Calculated properties

We ran GGA-PBEsol on Ge9C (space group I-4) and found that its calculated lowest direct bandgap is 0.348 eV.
We ran revM06 on tin diselenide (space group R-3m) and found that its calculated lowest direct bandgap is 2.851 eV. In the lab, SnSe2 (P-3m1) shows a smallest direct gap of 1.62 eV (optical measurement).
When Ta3Ba4NaO12 (space group Im-3m) (sheared by +1.5% between the [110] and [001] axes) is calculated with r²SCAN+rVV10, the calculated lowest direct bandgap is 3.493 eV.
When magnesium metastannate (space group Cmcm) is calculated with DD-RSH-CAM, the calculated lowest direct bandgap is 5.113 eV.
We ran rVV10 on C15Bi2O15W3 (space group P-1) (at 1 GPa) (remark: doubtful: the cell isn't fully relaxed) and found that its calculated lowest direct bandgap is 1.852 eV.
We ran evGW0@r²SCAN on HgAg2SiS4 (space group Pmn2_1) ((001) biaxial strain, ε = -1.5%) and found that its calculated lowest direct bandgap is 1.684 eV and its median of the energy distribution of optical transitions is 6.541 eV.
We ran HSE06 on trirutile magnesium tantalate (uniaxially strained by +3% along [110]) and found that its calculated lowest direct bandgap is 4.388 eV, its harmonic average of the effective mass of holes over crystal directions is 2.157 m0, its strain energy is 11.24 meV per atom and its uniaxial stress σ (positive in tension) is 10.30 GPa. When MgTa2O6 (P42/mnm) is measured, the optical gap is 4.28 eV (at an unstated temperature, from the absorption edge in transmission, on a single crystal).
When NbInF8 (space group Amm2) is calculated with rev-vdW-DF2, the calculated lowest direct bandgap is 3.914 eV.
When ordered Ba0.8Ca0.2O (space group I4/m) is calculated with LAK, the calculated lowest direct bandgap is 2.619 eV.
We ran PBE0 on Cu2SiS2Te (space group Imm2) and found that its calculated lowest direct bandgap is 2.620 eV.
When MgCaRb2Sb2 (space group P-4m2) (lattice parameters set to Rb2CaMgBi2 values) is calculated with HSE06, the calculated lowest direct bandgap is 1.644 eV, the arithmetic mean of the Voigt and Reuss shear moduli is 10.91 GPa, the Hill Young's modulus E_H is 26.53 GPa, the single-crystal elastic constant C11 is 38.25 GPa, the single-crystal elastic constant C12 is 5.91 GPa and the single-crystal elastic constant C13 is 8.65 GPa.
When InSiGe2C3N (space group Pm) is calculated with optB86b-vdW, the calculated lowest direct bandgap is 2.534 eV.
We ran LMBJ on BaSrIn4O8 (space group Pm) (at 8 GPa) and found that its calculated lowest direct bandgap is 4.608 eV.
When TaLu2LaO7 (space group Cmcm) ((001) biaxial strain, ε = +0.75%) is calculated with HSE06, the calculated lowest direct bandgap is 5.312 eV and the median of the energy distribution of optical transitions is 10.48 eV.
We ran SCAN0 on In2B2N3As (space group Imm2) and found that its calculated lowest direct bandgap is 1.501 eV.
When PbTlGeO3F (space group P-6m2) (under 5 GPa) is calculated with AM05, the calculated lowest direct bandgap is 2.677 eV.
When C24H15AsF6O8S8 (space group P-1) is calculated with HISS+SOC, the calculated lowest direct bandgap is 0.230 eV.
When SnGe2O3 (space group P21/m) is calculated with HSE06, the calculated lowest direct bandgap is 2.622 eV.
When AuRb2K3O2Te (space group P-4m2) is calculated with HSE06, the calculated lowest direct bandgap is 2.513 eV and the harmonic average of the effective mass of holes over crystal directions is 1.896 m0.
We ran HSE06+D3 on C5H5NO (space group P4_12_12) (under 6 GPa) and found that its calculated lowest direct bandgap is 4.250 eV and its harmonic average of the effective mass of holes over crystal directions is 2.220 m0.
When Al3Ga2InN6 (space group Amm2) is calculated with HSE06, the calculated lowest direct bandgap is 2.805 eV.
When C6H18Br2N2Pd (space group C2/m) (lattice parameters set to C6H18Cl2N2Pd values) is calculated with HSE06, the calculated lowest direct bandgap is 3.541 eV.
When Hf4Ba5O13 (space group I4/mmm) (+2% strain along [001], no Poisson relaxation) is calculated with r²SCAN, the calculated lowest direct bandgap is 4.322 eV.
When ordered Sr0.75Ca0.25O (space group Pm-3m) is calculated with HSE03, the calculated lowest direct bandgap is 4.567 eV.
We ran GW (G0W0 from r²SCAN) on TeAsI (space group P21/m) (-1.2% biaxial strain in the (100) plane) and found that its calculated lowest direct bandgap is 1.447 eV.
When Zn6MgS6Se (space group R3m) is calculated with HSE06, the calculated lowest direct bandgap is 2.752 eV.
When C4Cl3CoO4Pb (space group R3) is calculated with HISS, the calculated lowest direct bandgap is 4.219 eV and the harmonic average of the effective mass of holes over crystal directions is 4.428 m0.
When C6H8N2O2 (space group P21/c) is calculated with r²SCAN+D3(BJ), the calculated lowest direct bandgap is 2.498 eV.
We ran SCC-DFTB+LJ (tight binding) on C7H8S (space group P21) (+2.4% biaxial strain in the (010) plane) and found that its calculated lowest direct bandgap is 4.351 eV.
When KTlCl4 (space group I41/a) is calculated with HSE12, the calculated lowest direct bandgap is 4.282 eV.
We ran HSE06 on ordered Cd0.75Hg0.25Te (space group R3m) and found that its calculated lowest direct bandgap is 0.932 eV. In experiments on Cd0.75Hg0.25Te (alloy, F-43m), the optical gap is 1.15 eV (film, electrodeposited as x = 0.72, annealed at 300 C with Hg loss, optical absorption).
When Rb2GeSb2 (space group Ibam) is calculated with GGA-PBEsol, the calculated lowest direct bandgap is 0.451 eV.